C2H5N9Te (P21/c): theory against experiment

Volume. Calculations give 11.89 Å³/atom with r2SCAN+rVV10. In the lab it is 12.41 Å³/atom (200 K, diffraction).